Rh2Al5 (space group P63/mmc), +1% biaxial strain in the (10-10) plane by PET-MAD-S 1.6 (machine-learned potential) → volume 15.3 Å³ per atom
3C-Ag by DFT-PBEsol → volume 16.6 Å³ per atom [lab value: volume = 16.87 Å³/atom (diffraction)]
Ga2Pt (space group P4/mmm) by SevenNet-l3i5 (machine-learned potential) → volume 18.3 Å³ per atom [lab value: Ga2Pt (Fm-3m): volume = 17.21 Å³/atom (diffraction)]
Ti2HfO5 (space group Cm), +2.4% biaxial strain in the (001) plane by DFT-PBEsol → volume 11.9 Å³ per atom
TiZr2TaSi4 (space group Pmm2), +2.4% uniaxial strain along [010] by PET-OMAD-S (machine-learned potential) → volume 16.3 Å³ per atom
TaZrYLu (space group Pmm2, orthorhombic) by optB88-vdW → volume 24.2 Å³ per atom
Li8SiGeO8 (space group Amm2), +0.8% uniaxial strain along [010] by PET-OMAD-S (machine-learned potential) → volume 9.3 Å³ per atom
BeCd₂S₂Se (space group P3m1, trigonal) by PBE+D3(BJ) → volume 22.1 Å³ per atom